According to r²SCAN+U, Mn2CuF9 (#164) has a shear modulus of 47 GPa and a Young's modulus of 124 GPa.

At the PBEsol+DMFT at 600 K with a fixed double counting, paramagnetic level, Fe3Zr2Si (#194) (double counting: fixed, bands: pbesol, kelvin: 600) shows a paramagnet's gap by DMFT of 0.0 eV, a mass enhancement by DMFT of 2.51, an electronic heat capacity coefficient γ by DMFT, per formula unit of 96.2 mJ/(mol K²), a paramagnet's largest lasting local moment along one axis by DMFT of 1.05 μB and a largest instantaneous local moment along one axis by DMFT of 2.03 μB.

According to r²SCAN, the (100) surface of Mg3MnTe4 (P-4m2) has a surface energy of 0.39 J/m².

According to r²SCAN+U, Li3Ni5O10 (P1) has a largest atomic moment of 1.65 μB, a magnetisation of 0.00 T and a lead of parallel spins over the best other order of -2.5 meV per magnetic atom.

According to AFQMC on cohesion (with the RPA's size correction), ZnBa2TeO6 (#225) has a cohesive energy by AFQMC of 4.66 eV per atom and a share of the cohesive energy that comes from correlation of 46.1 %.

According to G0W0 from r²SCAN (with r²SCAN's spin-orbit coupling added), CdSbAs (#5) has a calculated least direct gap by G0W0 with spin-orbit coupling of 0.88 eV and a calculated excess of the least direct gap over the band gap by G0W0 with spin-orbit coupling of 0.28 eV.

At the r²SCAN level, the (101) surface of Sc3Ag4Al4 (Immm) shows a work function of 3.25 eV.

At the r²SCAN level, the Ti4FeS8(31-2) surface (#12) shows a surface energy of 0.45 J/m².

At the r²SCAN level, CuPtPd2 (#65) shows a calculated band gap of 0.00 eV.

At the r²SCAN level, the GaHo2Si(10-1) surface (#11) shows a surface energy of 1.01 J/m².

According to derived from r²SCAN and from the RPA on the volume (on r²SCAN's orbitals), hexagonal lithium peroxide (#194) has a shrinkage by the RPA of -0.9 %.

At the derived from the RPA on the spins' coupling (on r²SCAN+U's orbitals) level, V6O5F19 (#8) (remark: too small to rank the orders) shows a lead of the best antiparallel order over parallel spins by the RPA of 1 meV per magnetic atom.

According to AFQMC on cohesion (with the RPA's size correction), 4H-SiC (P63mc) has a cohesive energy by AFQMC of 6.47 eV per atom and a share of the cohesive energy that comes from correlation of 31 %. Measurements on SiC (β (cubic), F-43m) find a cohesive energy of 6.34 eV per atom.

According to HSE06, MgHgSe2 (I-42d) has a calculated least direct gap of 1.69 eV.

According to r²SCAN, TcLa2N3 (#71) has a formation energy of -1.19 eV per atom.

According to r²SCAN+U, PbMnO4B (#62) has a shear modulus of 32 GPa and a Young's modulus of 81 GPa.

At the r²SCAN+U level, MoNaO2 (#166) shows a bulk modulus of 108 GPa.

According to r²SCAN+U, Cu9P8O32 (#2) has a density of 3.79 g/cm³ and an energy above competing phases of 130 meV/atom.

At the HSE06 level, zinc-blende indium(III) phosphide (#216) shows a calculated band gap of 1.42 eV. In experiments on it, the band gap is 1.35 eV (300 K).

At the r²SCAN level, Zr5Te4 (#87) shows a volume of 25.4 Å³ per atom. When it is measured, the volume is 24.74 Å³/atom (293 K, diffraction).

At the the RPA on a reaction (on r²SCAN's orbitals) level, ScSbS4 (P-1) shows an energy to give off solid S by the RPA of -0.94 eV per S atom.

At the r²SCAN level, the Rh5Mg3B2(110) surface (#127) shows a work function of 3.90 eV.

At the G0W0 from r²SCAN level, calcite-type AlBO3 (R-3c) shows a calculated excess of the least direct gap over the band gap by G0W0 with spin-orbit coupling of 0.13 eV.

According to r²SCAN, Ga4HgP4Se (#160) has a density of 5.23 g/cm³, an energy above competing phases of 29 meV/atom and a cohesive energy of 3.23 eV/atom.